Computed values

Task: estimate the SCAN result for HgIn2S4 (mercury indium sulfide) in I-4, No. 82.
Answer: conduction-band effective mass 0.18 m₀

Task: estimate the PW91 result for B2 nickel monoaluminide in Pm-3m, No. 221 (uniaxially strained by +1% along [111]).
Answer: calculated energy gap 0.0 eV
Experimentally, unstrained NiAl (CsCl structure, Pm-3m) has a band gap of 0 eV (metallic, no gap).

Task: estimate the PBEsol result for InAl2P2As in P3m1, No. 156.
Answer: cell volume per atom 23 Å³ per atom

Task: estimate the PBE result for rock-salt hafnium carbide.
Answer: ρ_calc 12.51 g/cm^3, mean nearest-neighbor separation 2.330 Å, cell length a 4.659 Å and average distance from the Hf site to its 6 nearest neighbors 2.330 Å
In experiments on it, the density is 12.67 g/cm³ (rock salt, theoretical density) and a = 4.64 Å.

Q: What does GLLB-SC give for GeSi3C4 in P3m1 (+0.75% uniaxial strain along [0001])?
A: The conduction-band effective mass is 0.37 m₀.

Task: estimate the PBEsol result for AlTaO4 in Cmc21.
Answer: calculated energy gap 3.2 eV

Q: What does MACE-MPA-0 (machine-learned potential) give for YNbO4 (yttrium niobate) in P2/c, No. 13?
A: The cell volume per atom is 13 Å³ per atom.
Measurements on YNbO4 (C2/c) find a volume of 12.22 Å³/atom (diffraction).

Task: estimate the PBEsol result for intermetallic V3Mn3Sn2 in Pm, No. 6 (uniaxially strained by -2% along [010]).
Answer: calculated energy gap 0.0 eV